Simulation summary

[r2SCAN] Fe2B7 in Pbam: reflectance (450 nm) = 43 %, reflectance (550 nm) = 47 %, reflectance (633 nm) = 48 %, reflectance (650 nm) = 47 %
[r2SCAN+rVV10] K2GeBr4 in Fdd2, orthorhombic: band centre from the valence band top (filled shells, Br 4p) = -1.61 eV
[r2SCAN+rVV10] CsNaRuCl6 in C2, monoclinic, 99Ru Mössbauer spectroscopy: isomer shift against Ru metal (Ru) = -0.38 mm/s, quadrupole coupling (Ru) = 1.57 mm/s, field gradient Vzz (Ru) = 20.3 ×10²¹ V/m², field gradient's asymmetry (Ru) = 0.55
[HSE06] lanthanum vanadate (LaVO4) in I41/a, tetragonal: theoretical band gap = 4.7 eV [measured: LaVO4 (monoclinic monazite, P21/c): band gap = 3.5 eV (powder)]
[r2SCAN] Ca3Pt8Bi in R3m, rhombohedral: mean Bader basin volume (Ca) = 12.6 Å³, mean Bader basin volume (Pt) = 20.7 Å³, mean Bader basin volume (Bi) = 22.4 Å³
[r2SCAN] NiCo2Te4 in C2/m, monoclinic: bulk modulus = 72 GPa
[r2SCAN] CuZn3 in Pmmn, orthorhombic: wavelength (dip in reflectance) = 660 nm, reflectance (dip in reflectance) = 33 %
[r2SCAN+rVV10] C11H11F3N2O3S in P-1: mean Bader basin volume (C) = 8.8 Å³, mean Bader basin volume (H) = 6.6 Å³, mean Bader basin volume (O) = 17.3 Å³, mean Bader basin volume (N) = 13.5 Å³, mean Bader basin volume (S) = 5.4 Å³, mean Bader basin volume (F) = 15.5 Å³
[r2SCAN] Ca6MgAg2 in Immm: elastic constant (C11) = 42.1 GPa, elastic constant (C12) = 19.7 GPa, elastic constant (C13) = 18.9 GPa, elastic constant (C22) = 36.9 GPa, elastic constant (C23) = 18.2 GPa, elastic constant (C33) = 40.6 GPa
[r2SCAN] La3NiGa3Sn2 in P-62m, hexagonal: mean Bader basin volume (La) = 23.8 Å³, mean Bader basin volume (Ni) = 17.8 Å³, mean Bader basin volume (Ga) = 22.0 Å³, mean Bader basin volume (Sn) = 33.0 Å³
[r2SCAN+rVV10] silicon phosphide (SiP) in R-3m, rhombohedral: electron mass (in the ab plane) = 0.40 m_e, electron mass (along c) = 0.42 m_e
[r2SCAN] Sc3Co2NiSn3 in P-62m: colour CIELAB (L*) = 78, colour CIELAB (a*) = -1, colour CIELAB (b*) = 4, colour CIELAB (C*) = 4